| Crystal | Space group | System | measured | Functional | Remark | Result |
|---|---|---|---|---|---|---|
| Ag3LiY2Ba2 | I4mm, No. 107 | uniaxial strain ε = -1% along [001] | - | r²SCAN | - | a-axis lattice constant 5.434 Å; cell parameter along the c axis 15.63 Å; mass density 5.635 g/cm3; average nearest-neighbor distance 3.177 Å; minimum first-shell distance around Ag 3.045 Å; distance from Ag to its farthest first-shell neighbor 3.846 Å |
| Hf4AlPC2 | P-6m2 | - | - | AM05 | - | E_form -0.93 eV per atom |
| BaB2HfO6 | R-3, No. 148 | - | - | PBEsol | - | lowest optical-branch frequency at the BZ center (negative for an imaginary mode) 72.54 cm⁻¹; average ε_∞ 3.448; isotropically averaged refractive index n(λ → ∞) 1.857; Δn (n_e − n_o) -0.149 |
| half-Heusler TiPtGe | F-43m | -1.6% biaxial strain in the (001) plane | - | r²SCAN | - | calculated minimum vertical band gap 1.979 eV |
| Al3PtSr | I4mm, No. 107 | - | - | HSE06 | - | B_0 79 GPa |
| MgZnO2 | P-6m2 | - | - | rigid-ion Morse (force field) | - | V/N 11.0 Å³/atom |
| ZnMg4S4Se | R3m, No. 160 | - | - | TASK | - | electron effective mass m* 0.27 m0 |
| Al3P2As | P-4m2, No. 115 | at a pressure of 1 GPa | - | r²SCAN | - | a-axis lattice constant 3.904 Å; cell parameter along the c axis 16.54 Å; mass density 2.870 g/cm3; average nearest-neighbor distance 2.385 Å; minimum first-shell distance around Al 2.370 Å; distance from Al to its farthest first-shell neighbor 2.428 Å |
| NiCo5Pt2Ge4 | Fmm2, No. 42 | - | - | r²SCAN | doubtful | lowest optical-branch frequency at the BZ center (negative for an imaginary mode) -381.3 cm⁻¹ |
| zinc-blende beryllium selenide | F-43m, No. 216 | ε_biax = -1.6% in the (110) plane | - | PET-OMat-S (machine-learned potential) | - | elastic strain energy 4.857 meV per atom; mean biaxial stress (tension positive) -2.870 GPa |
| Ca2Zn3STe4 | R3m | - | - | MACE-MPA-0 (machine-learned potential) | - | V/N 32.9 Å³/atom |
| rutile-type ZrO2 | P42/mnm | at 8 GPa | ZrO2 (P21/c) at ambient pressure: volume = 11.73 Å³/atom (298 K, diffraction) | PET-OMat-S (machine-learned potential) | - | V/N 12.6 Å³/atom |